Computed values

DFT (r2SCAN) run on yttrium pyrosilicate (space group P21/m) finished: volume = 12.8 Å³ per atom [measured: volume = 12.79 Å³/atom (diffraction)]
DFT (PBEsol) run on KAuS2 (space group Pmmm) finished: volume = 25.8 Å³ per atom
DFT (r2SCAN) run on SrCeF6 (space group Fm-3m) finished: volume = 24.1 Å³ per atom
r2SCAN+rVV10 run on Eu2CuAlSn2 (space group P3m1) finished: volume = 24.4 Å³ per atom